Computed values

In experiments on BaI2O6 (C2/c), the formation enthalpy is -1027 kJ/mol (compiled standard thermochemical table). At the r2SCAN+rVV10 level, BaI₂O₆ (space group C2/c) shows an energy of formation of -1.20 eV per atom.
According to r2SCAN+rVV10, Ba₄Bi₄Hf (space group P-43n) has a density of 6.70 g/cm³, an energy above competing phases of 1 meV/atom and a cohesive energy of 3.87 eV/atom.
At the B3LYP level, B₂BeO₄ (space group R-3) shows an energy of formation of -2.74 eV per atom.
According to HSEsol, Pb5Cu2Se6 (space group R-3m) has a theoretical band gap of 0.36 eV.
At the r2SCAN+rVV10 level, Er₄F₂₄GeNa₃Rb₇ (space group R3) (remark: 4f moments left out) shows a net moment of 0.00 μB per atom.
At the r2SCAN with the coupling to phonons level, NNi₃Zn (space group P6₃/mmc) shows a Sommerfeld coefficient γ in r2SCAN, with any correction for spin-orbit coupling of 20.23 mJ/(mol K²).
At the HSE level, CuSbSeSn₂Te₃ (space group R3m) shows a theoretical least direct gap of 0.33 eV.
At the r²SCAN level, Ga₄MgO₈Tl (space group F-43m) shows a spin polarisation of the current, negative for the minority spin of 0.00 %, a lowest plasma frequency of any direction of 2.20 eV, a highest plasma frequency of any direction of 2.20 eV, a resistivity times mean free path of 41.1 10⁻¹⁶ Ω m², a resistivity times mean free path, along the best axis of 41.1 10⁻¹⁶ Ω m² and a resistivity times mean free path, along the worst axis of 41.1 10⁻¹⁶ Ω m².
At the r2SCAN's bands fitted to HSE06's (with spin-orbit coupling) level, CaPo (space group P6₃/mmc) (temperature: 900, bands: hse06, carriers: electrons, doping: 19) shows a band gap of the bands used, in HSE06 with spin-orbit coupling of 1.27 eV.
According to r²SCAN, BaS₈ (space group P2/c) has a density of 2.59 g/cm³, an energy above competing phases of 43 meV/atom and a cohesive energy of 3.38 eV/atom.
According to r2SCAN+rVV10, CsSbTe₄ (space group P2₁/m) has an energy of formation of -0.44 eV per atom.
At the HSE level, RbPO3 (space group P21/c) shows a theoretical least direct gap of 7.30 eV.
At the r2SCAN+rVV10 level, Mo₃Sb₄Te₁₀Zr₃ (space group R3m) shows a net moment of 0.00 μB per atom.
According to r²SCAN, Mo₂Na₂O₁₂TlW₂ (space group P-4m2) has a density of 7.11 g/cm³, an energy above competing phases of 65 meV/atom, a cohesive energy of 5.55 eV/atom and a states at Fermi level of 0.19 per eV per atom.
According to r²SCAN, InIrZr (space group P-62m) has a shear modulus of 60 GPa and a Young's modulus of 161 GPa.
At the r²SCAN level, Be₂C₂Mo (space group P6₃/mmc) (temperature: 300) shows a share of the heat-carrying phonons' scattering that is by four-phonon collisions at 300 K by the Boltzmann equation in r2SCAN of 1.0 %, a free path beyond which half of the heat is carried at 300 K by the Boltzmann equation in r2SCAN of 156.4 nm and a rise in the lattice thermal conductivity in r2SCAN at 300 K with one isotope of each element of 16.5 %.
At the HSEsol level, AuSi2P3 (space group Cmc21) shows a net moment of 0.00 μB per atom.
Experimentally, CTa (Fm-3m) has a work function of 3.8 eV. At the r²SCAN level, the (01-12) surface of CTa (space group R-3m) shows a work function of 4.07 eV.
According to r²SCAN, AgCu₂Sc₃Se₅Te (space group P31m) has a net moment of 0.00 μB per atom.
According to r²SCAN, Cu2AgSnP7 (space group P21/m) has a shear modulus of 48 GPa and a Young's modulus of 118 GPa.
At the r²SCAN level, (NH4)2PbBiTe2F3 (space group R3m) shows a density of 4.76 g/cm³, an energy above competing phases of 39 meV/atom and a cohesive energy of 3.29 eV/atom.
At the phonons alone in r2SCAN, at 300 K level, MnP-type NiSi (spin-orbit: if heavy) shows a phonon-limited resistivity at 300 K in r2SCAN, with any correction for spin-orbit coupling of 9.28 μΩ cm and a mean free path of electrons at 300 K in r2SCAN, with any correction for spin-orbit coupling of 14.4 nm.
According to r²SCAN, YTh3In2 (space group Fmm2) has a theoretical band gap of 0.00 eV.
At the r²SCAN level, GeTi₃ (space group Cmcm) (remark: the magnetic order is undecided) shows a largest atomic moment of 0.76 μB, a magnetisation of 0.00 T, a size of the spin polarisation at Fermi level of 0.00 % and a lead of parallel spins over the best other order of -1 meV per magnetic atom.
According to Boltzmann equation in PET-MAD, on a structure that the potential relaxed and DFT didn't, Al₃As₄CuSeSi (space group P1) (temperature: 300) has a share of the lattice thermal conductivity that is tunnelling between modes at 300 K by the Boltzmann equation in a learned potential of 0.82 %, a share of the heat-carrying phonons' scattering that is by four-phonon collisions at 300 K by the Boltzmann equation in a learned potential of 7.6 %, a free path beyond which half of the heat is carried at 300 K by the Boltzmann equation in a learned potential of 208.2 nm, a lattice thermal conductivity along a at 300 K by the Boltzmann equation in a learned potential of 12.27 W/(m K), a lattice thermal conductivity along b at 300 K by the Boltzmann equation in a learned potential of 12.24 W/(m K) and a lattice thermal conductivity along c at 300 K by the Boltzmann equation in a learned potential of 11.68 W/(m K).
According to anisotropic Eliashberg theory in r2SCAN, LaLiMg₂ (space group P4₂/mmc) has a superconducting temperature by anisotropic Eliashberg theory in r2SCAN of 0.0 K.
In the lab, VO2 (P21/c) shows a work function of 4.81 eV. According to r²SCAN, the (001) surface of O₂V(B) (space group C2/m) has a work function of 5.08 eV.
According to HSE, KGa3Al2SnP6 (space group R3m) has a volume of 22.5 Å³ per atom.
At the r²SCAN level, the (0001) surface of V2Au3N (space group P-3m1) shows a surface energy of 0.86 J/m².
At the r²SCAN level, the (10-12) surface of BCu₂DyS₄ (space group P3₁21) (remark: 4f levels left out) shows an ionization potential of 5.49 eV.
According to DD-RSH-CAM with spin-orbit coupling, O₃SeTl₂ (space group P-3m1) has a theoretical excess of the least direct gap over the band gap by DD-RSH-CAM of 0.09 eV.
According to HSE06, with r2SCAN's spin-orbit correction, Ge3O3N2 (space group Pbam) (wavelength: 248, thickness: 2000, diameter: 50, bias: 3, gap: HSE06, bands: semilocal) has a theoretical band gap in the photodiode of 3.43 eV.